| Formula | Symmetry | Functional | Calculated energy gap [eV] | lab value |
|---|---|---|---|---|
| Cs2LiBi | No. 63 | HSE | 1.10 | - |
| Na4CaP2 | No. 166 | r²SCAN | 1.50 | - |
| cobalt(III) oxide | No. 12 | r²SCAN+U | 1.39 | Co2O3 (phase not stated): band gap = 1.8 eV (approximate value) |
| CsAg3TiS4 | No. 215 | an optimally tuned hybrid with spin-orbit coupling | 2.89 | - |
| CsYbCl3 | No. 221 | GGA-PBE | 0.64 | - |
| MgNiGa2 | No. 225 | r²SCAN | 0.00 | - |
| Ba2LaBiO6 | No. 148 | HSE | 3.63 | Ba2LaBiO6 (C2/m): band gap = 1.6 eV (optical absorption) |
| NaBeP | No. 62 | HSE | 2.25 | - |